DFT-r2SCAN run on monoclinic FrRbSe₂S₂ (C2/m, no. 12) (remark: doubtful: it relaxed to a cell whose proportions differ from the given one's by over 8%) finished: V/N = 33.7 A^3/atom
DFT-r2SCAN run on NbRuIrCo (Pmmm), at 6 GPa finished: V/N = 13.5 A^3/atom
rVV10 run on VF2Cl2 (P2/c), at 4.5 GPa finished: V/N = 16.1 A^3/atom
PET-OMat-S (machine-learned potential) run on MgCaSe2 (R3m) finished: V/N = 31.3 A^3/atom
r2SCAN+SOC run on rhombohedral Pb₅Se₄Te (R3m, no. 160) finished: V/N = 33.7 A^3/atom
DFT-PBEsol run on tetragonal CaLaIr (I4mm, no. 107) finished: V/N = 27.6 A^3/atom
PET-OMat-S (machine-learned potential) run on orthorhombic BaSr₂S₃ (Immm, no. 71) finished: V/N = 31.5 A^3/atom
DFT-HSE06 run on hexagonal CuZnAs (P6₃mc, no. 186), (11-20) biaxial strain, ε = +1.6% finished: V/N = 18.5 A^3/atom
rev-vdW-DF2 run on rhombohedral Ba₂NF (R-3m, no. 166), at 8 gigapascals finished: V/N = 20.6 A^3/atom
DFT-PBEsol run on orthorhombic AlGaN₂ (Pmc2₁, no. 26) finished: V/N = 10.9 A^3/atom
HSE12s run on Ir3InAl2 (P4/mmm) finished: V/N = 14.3 A^3/atom
DFT-PBEsol run on monoclinic Ge₂SO₃ (P2₁, no. 4) finished: V/N = 17.2 A^3/atom
DFT-HSE06 run on monoclinic Pd₂InF₈ (C2/m, no. 12), uniaxial strain ∥ [010]: +1% finished: V/N = 14.3 A^3/atom
OFR2 run on AlB2-type ScZn₂ finished: V/N = 16.7 A^3/atom
DFT-r2SCAN run on monoclinic In₂GaAlP₃Sb (Cm, no. 8), (001) biaxial strain, ε = +1% finished: V/N = 25.3 A^3/atom
DFT-PBEsol run on cubic Nb₃Zn (Pm-3n, no. 223) finished: V/N = 16.6 A^3/atom
DFT-PBEsol run on FrCsRb2Pt2H4 (Amm2) finished: V/N = 24.1 A^3/atom
PET-MAD-S 1.6 (machine-learned potential) run on rhombohedral InGaPSb (R3m, no. 160) finished: V/N = 27.3 A^3/atom
DFT-PBEsol run on orthorhombic PtAl (Pmmn, no. 59) finished: V/N = 14.7 A^3/atom
DFT-HSE06 run on NbAg5 (P4/mmm) finished: V/N = 17.5 A^3/atom
DFT (LDA) run on orthorhombic indium vanadate (Cmcm, no. 63), uniaxial strain ∥ [100]: +1.6% finished: V/N = 13.2 A^3/atom [observed: unstrained InVO4 (Cmcm): volume = 13.53 Å³/atom (diffraction)]
DFT-PBEsol run on cubic TiTaMnNi (F-43m, no. 216), (001) biaxial strain, ε = -0.5% finished: V/N = 13.4 A^3/atom
DFT-r2SCAN run on Na3H2F (I4/mmm) finished: V/N = 13.1 A^3/atom
SCAN+rVV10 run on YNiB2 (Amm2), +0.75% uniaxial strain along [100] finished: V/N = 13.6 A^3/atom
r2SCAN+D3(BJ) run on stibnite-type bismuth sulfide finished: V/N = 25.0 A^3/atom [observed: volume = 24.91 Å³/atom (diffraction)]
SevenNet-0 (machine-learned potential) run on D022 MoNi₃ finished: V/N = 11.9 A^3/atom [observed: MoNi3 (Pmmn): volume = 11.90 Å³/atom (diffraction)]
DFT-HSE06 run on rhombohedral CuTlO₂ (R-3m, no. 166) finished: V/N = 15.1 A^3/atom
DFT-r2SCAN run on rhombohedral GaBAs₂ (R3m, no. 160), at 5 gigapascals finished: V/N = 17.3 A^3/atom
PET-OMat-S (machine-learned potential) run on triclinic Cd₂MgZn₃Te₆ (P1, no. 1) finished: V/N = 32.5 A^3/atom
DFT (LDA) run on InCu (P63/mmc), at 5 GPa finished: V/N = 17.0 A^3/atom
PET-OMat-S (machine-learned potential) run on orthorhombic AgAuSn₈ (C222, no. 21), (100) biaxial strain, ε = -2% finished: V/N = 26.2 A^3/atom
DFT-PBEsol run on Ba2LaTaO6 (R-3) finished: V/N = 15.9 A^3/atom